Calculated properties

Ba2HfO4 (I4/mmm), at 15 GPa | hybrid DFT (HSE06) | shear sound speed (polycrystalline): 2.937 km s⁻¹ | ΘD (elastic): 398.0 K
Cu3AlGa2Te6 (Cm), Cm order with 40% unlike pairs | PET-MAD-S 1.6 (machine-learned potential) | shear sound speed (polycrystalline): 1.960 km s⁻¹ | ΘD (elastic): 215.9 K
Fe2WCSn (P4/mmm) | hybrid DFT (HSE06) | shear sound speed (polycrystalline): 3.130 km s⁻¹ | ΘD (elastic): 433.1 K
MnCo2In3 (P4/mmm) | DFT (PBEsol) | shear sound speed (polycrystalline): 2.404 km s⁻¹ | ΘD (elastic): 323.0 K
Mn2Co4AlSn (R-3m) | DFT (r2SCAN) | shear sound speed (polycrystalline): 3.519 km s⁻¹ | ΘD (elastic): 504.5 K
Rb2BaZn2S4 (P-1), P-1 order with 50% unlike pairs | PET-MAD-S 1.6 (machine-learned potential) | shear sound speed (polycrystalline): 1.932 km s⁻¹ | ΘD (elastic): 210.3 K
YCu (Cmcm) | DFT (r2SCAN) | shear sound speed (polycrystalline): 1.651 km s⁻¹ | ΘD (elastic): 199.8 K [experiment: YCu (Pnma): Debye temperature 260 K (calorimetric, calorimetry 2-80 K)]
MgTaPtAu (I-4m2) | PET-OMat-S (machine-learned potential) | shear sound speed (polycrystalline): 1.861 km s⁻¹ | ΘD (elastic): 241.5 K
Pt7Co (I4/mmm) | DFT (r2SCAN) (remark: not the ground state) | shear sound speed (polycrystalline): 2.007 km s⁻¹ | ΘD (elastic): 273.1 K
Fe5Pt4Ni (P4/mmm) | DFT (PBEsol) | shear sound speed (polycrystalline): 2.767 km s⁻¹ | ΘD (elastic): 391.6 K
NiCrSb2 (P6_3/mmc) | hybrid DFT (HSE06) (remark: not the ground state) | shear sound speed (polycrystalline): 1.786 km s⁻¹ | ΘD (elastic): 218.7 K
Hg2Ge2PAs3 (P1) | SevenNet-l3i5 (machine-learned potential) | shear sound speed (polycrystalline): 1.693 km s⁻¹ | ΘD (elastic): 192.1 K
Cd3AlGa2Bi3Te3 (Cc) | PET-MAD-S 1.6 (machine-learned potential) | shear sound speed (polycrystalline): 1.745 km s⁻¹ | ΘD (elastic): 179.5 K
WRh3 (I4/mmm) | DFT (PBEsol) | shear sound speed (polycrystalline): 3.420 km s⁻¹ | ΘD (elastic): 471.2 K
titanium orthosilicate (Cmmm) | DFT (PBEsol) | shear sound speed (polycrystalline): 5.934 km s⁻¹ | ΘD (elastic): 939.6 K
Zn2AlNS2 (Cmc2_1) | DFT (PBEsol) | shear sound speed (polycrystalline): 3.433 km s⁻¹ | ΘD (elastic): 453.7 K